Computed values

crystal & space group & system & experiment & theory & atomic volume [A^3/atom] \\
\hline
zinc-blende lithium iodide & - & - & LiI (Fm-3m): volume 27.00 Å³/atom (diffraction) & DFT (LDA) & 29.9 \\
HgZnS$_{2}$ & R3m, #160 & - & - & rev-vdW-DF2 & 23.1 \\
antifluorite lithium sulfide & Fm$\bar{3}$m, #225 & external pressure of 10 GPa & Li2S (Fm-3m) at ambient pressure: volume 15.62 Å³/atom (diffraction) & DFT-PBEsol & 12.7 \\
Ag2H & P-3m1 & - & - & PET-MAD-S 1.6 (machine-learned potential) & 12.6 \\
γ-TiAl & P4/mmm & +1.5% biaxial strain in the (001) plane & - & DFT-PBE & 16.5 \\
InAlPAs & Pmm2 & -1% biaxial strain in the (001) plane & - & PET-OMAD-S (machine-learned potential) & 23.8 \\
rock-salt scandium antimonide & - & - & volume 24.87 Å³/atom (diffraction) & DFT-r2SCAN & 25.4 \\
NaAsCO & R3m, #160 & - & - & DFT (LDA) & 25.7 \\